{"formula": "Li2MgPb", "sg": "P63/mmc", "xc": "GGA-PBEsol", "E_form [eV/atom]": -0.26}
{"formula": "Pd5GaAs", "sg": "P4/mmm", "xc": "GGA-PBEsol", "average DOS within approximately ±0.2 eV of the Fermi level [states/eV per atom]": 0.124}
{"formula": "GaAl5N5P", "sg": "P3m1", "xc": "PET-OMAD-S (machine-learned potential)", "elastic stiffness coefficient c44 [GPa]": 82.60, "Poisson's ratio (Voigt–Reuss–Hill average)": 0.278, "Vickers hardness H_V from an empirical formula [GPa]": 12.80, "aggregate compressional wave velocity V_P [km s⁻¹]": 8.754, "polycrystalline transverse sound velocity [km s⁻¹]": 4.857, "θ_D from the mean sound velocity [K]": 708.1}
{"formula": "W2SeTe3", "case": "atomically thin sheet", "xc": "GGA-PBE", "avg. NN distance r_NN [Å]": 2.647, "out-of-plane distance between the outermost atoms [Å]": 3.711, "unit-cell parameter a [Å]": 3.497, "b-axis lattice constant [Å]": 6.050, "average nearest-neighbor distance at the 6-coordinate W site [Å]": 2.694}
{"formula": "L12 FePd3", "sg": "Pm-3m", "xc": "GGA-PBE", "compression modulus [GPa]": 169, "measured": "bulk modulus = 183 GPa (atomically ordered cubic (Cu3Au type), high-pressure powder neutron diffraction)"}
{"formula": "CuGeSb2S5", "sg": "P3m1", "case": "(0001) in-plane biaxial strain of -0.5%", "xc": "r²SCAN", "calculated band gap [eV]": 0.00}
{"formula": "BaSrO2", "sg": "R-3m", "xc": "HSE06@PBE", "calculated band gap [eV]": 4.10}
{"formula": "anti-CdCl2-type Cs2O", "xc": "RPBE", "calculated E_g (direct) [eV]": 1.636, "measured": "smallest direct gap = 2.2 eV (powder, 4.2 K, optical absorption)"}
{"formula": "HfTiSnSiO8", "sg": "Pmmm", "xc": "MACE-MPA-0 (machine-learned potential)", "remark": "without LO-TO splitting", "highest Γ-point phonon frequency [cm^-1]": 855}
{"formula": "Li3PTe4", "sg": "I-42m", "xc": "GGA-PBE", "unit-cell parameter a [Å]": 6.547, "lattice parameter c [Å]": 11.20, "mass density [g/cm³]": 3.889, "avg. NN distance r_NN [Å]": 2.606}
{"formula": "Mo2S2SeTe", "sg": "P3m1", "case": "-3% biaxial strain in the (0001) plane", "xc": "GW (G₀W₀@PBE)", "calculated E_g (direct) [eV]": 1.492}
{"formula": "wurtzite ZnO", "case": "under uniaxial strain of -0.75% in the [11-20] direction", "xc": "PET-OMat-S+D3(BJ) (machine-learned potential)", "average volume per atom [Å3/atom]": 12.1, "measured": "unstrained ZnO (P63mc): volume = 11.90 Å³/atom (298 K, diffraction)"}
{"formula": "LuIn2Ga", "sg": "P4/mmm", "xc": "GGA-PBEsol", "θ_D from the mean sound velocity [K]": 222.0}